Simulation summary

linear response in PBEsol predicts that Zr2NbCuZn2 [No. 123] has an electron-phonon coupling λ of 0.62.
As measured, CaZn2As2 (P-3m1) has a density of 5.06 g/cm³ (CaAl2Si2 type, X-ray density, X-ray diffraction). r2SCAN+rVV10 gives CaZn2As2 [No. 164] a density of 5.19 g/cm³, an energy above competing phases of -96 meV/atom and a cohesive energy of 3.14 eV/atom.
DFT (r2SCAN) predicts that Sc2ZrS4 [No. 123] has a share of sunlight that a flat surface absorbs of 54 %, a plasmonic quality −ε1/ε2 at 633 nm of 0.00, a reflectance at 633 nm of 17 %, a transmittance of daylight through a film 10 nm thick of 68 %, a contrast of the reflectance between polarisations at 633 nm of 4 points and a mean ε2 of the transitions between bands from 800 to 2500 nm of 1.8.
In experiments on ZrNCl (R-3m), the volume is 17.29 Å³/atom (diffraction). rev-vdW-DF2 gives FeOCl-type zirconium nitride chloride a volume of 19.8 Å³/atom.
DD-r2SCANH predicts that chlorine dioxide [No. 2] has a calculated band gap of 1.16 eV.
r2SCAN+rVV10 predicts that Cs2TlYBr6 [No. 225] has a volume of 40.7 Å³/atom.
In experiments on TaTe2 (C2/m), the plasma energy is 2.83 eV (in the basal plane, 300 K, ab-plane reflectance). r2SCAN+rVV10, from the optical spectrum predicts that 2H-tantalum ditelluride has a plasma energy of the free electrons of 2.25 eV.
DFT (r2SCAN) gives ZrMoTc2 [P4/mmm] a formation energy of -0.25 eV/atom.